Formula & Space group & Case & Functional & Remark & ω$_{max}$(Γ) [cm⁻¹] & expt. \\
\hline
Ge$_{3}$C & P3m1 & - & GFN1-xTB (tight binding) & without LO-TO splitting & 580 & - \\
YSb & Fm$\bar{3}$m & at the lattice parameters of YAs & PW91 & without LO-TO splitting & 221 & - \\
Zn$_{2}$SSe & P3m1 & under biaxial strain of +2% in the (0001) plane & PBEsol & without LO-TO splitting & 296 & - \\
2H-SiGe & - & (0001) biaxial strain, ε$_{∥}$ = +3.6%, ε$_{⊥}$ = 0 & r2SCAN & without LO-TO splitting & 397 & Si0.5Ge0.5 (diamond-type random alloy, Fd-3m): highest zone-centre phonon = 490 cm⁻¹ (film, 300 K, Raman scattering) \\
AgIn & P-6m2 & - & PBE & without LO-TO splitting & 142 & - \\
L12 NbRu3 & Pm-3m & - & rVV10 & without LO-TO splitting & 203 & - \\
TlI & - & 2D sheet, biaxial strain ε$_{∥}$ = +6% & r2SCAN+rVV10 & without LO-TO splitting & 100 & - \\
Zn$_{3}$SeTe$_{2}$ & Imm2 & - & PBEsol & without LO-TO splitting & 214 & - \\
SnSi9 & R3m & - & PET-OMat-S (machine-learned potential) & without LO-TO splitting & 494 & - \\
BeSeO$_{4}$ & I$\bar{4}$ & - & MACE-MPA-0 (machine-learned potential) & without LO-TO splitting & 845 & - \\
elpasolite Cs$_{2}$LiYCl$_{6}$ & - & pressurized to 6 GPa & PBE & without LO-TO splitting & 327 & - \\
In$_{2}$Ga$_{2}$As$_{3}$Bi & P3m1 & - & PET-OMat-S (machine-learned potential) & without LO-TO splitting & 220 & - \\
Co$_{3}$In$_{2}$Bi$_{2}$ & C2/m & - & SevenNet-0 (machine-learned potential) & without LO-TO splitting & 191 & - \\
Hf3ZrN4 & Pm-3m & - & SevenNet-l3i5 (machine-learned potential) & without LO-TO splitting & 523 & - \\
Zn$_{3}$Ge$_{3}$P$_{4}$F$_{4}$ & Imm2 & - & SevenNet-0 (machine-learned potential) & doubtful: it relaxed to a cell whose proportions differ from the given one's by over 8%; without LO-TO splitting & 348 & - \\
InS & - & 2D sheet & PBE+D3(BJ)+SOC & without LO-TO splitting & 286 & - \\
Ta$_{5}$TiN$_{3}$ & Cm & - & MACE-MPA-0 (machine-learned potential) & without LO-TO splitting & 572 & - \\
CdSiN2 & R3m & -1% biaxial strain in the (0001) plane & PET-MAD-S 1.6 (machine-learned potential) & without LO-TO splitting & 1084 & - \\
K$_{4}$ZnP$_{2}$ & R$\bar{3}$m & - & PBE & without LO-TO splitting & 395 & highest zone-centre phonon = 415 cm⁻¹ (powder, far-infrared absorption) \\
KNbSe$_{3}$ & R3m & - & MACE-MPA-0+D3(BJ) (machine-learned potential) & without LO-TO splitting & 220 & - \\
CaCuP & P6$_{3}$/mmc & uniaxially strained by +1.5% along [0001] & r2SCAN & without LO-TO splitting & 301 & - \\
TiS$_{2}$ & P4$_{2}$/nmc & pressurized to 8 GPa & PET-MAD-S 1.6 (machine-learned potential) & without LO-TO splitting & 433 & - \\
Ga3Al4As7 & R3m & R3m order with 29% unlike pairs & PBE & without LO-TO splitting & 370 & - \\
chalcopyrite MgSiN$_{2}$ & - & under biaxial strain of +0.75% in the (001) plane & PBE & without LO-TO splitting & 848 & unstrained MgSiN2 (wurtzite-derived orthorhombic, Pna21): highest zone-centre phonon = 1026 cm⁻¹ (powder, Raman) \\
Sr2TiNbO6 & P4/mmm & - & MACE-MPA-0 (machine-learned potential) & without LO-TO splitting & 562 & - \\
cubic spinel NiRh$_{2}$O$_{4}$ & - & - & SevenNet-l3i5 (machine-learned potential) & not the ground state; without LO-TO splitting & 603 & - \\
K$_{2}$ClBr & R$\bar{3}$m & - & PBE & without LO-TO splitting & 144 & - \\
SiGeO4 & Cmmm & - & PBEsol & without LO-TO splitting & 870 & - \\
Hg$_{2}$AsCl & P3m1 & at the lattice parameters of Cd$_{2}$AsCl & MACE-MPA-0 (machine-learned potential) & without LO-TO splitting & 186 & - \\
L12 Fe3Al & Pm-3m & - & vdW-DF & without LO-TO splitting & 329 & - \\
NaHgP & P4/nmm & - & PBE & without LO-TO splitting & 269 & - \\
SnPb$_{3}$C$_{4}$ & P3m1 & - & MACE-MPA-0 (machine-learned potential) & without LO-TO splitting & 455 & - \\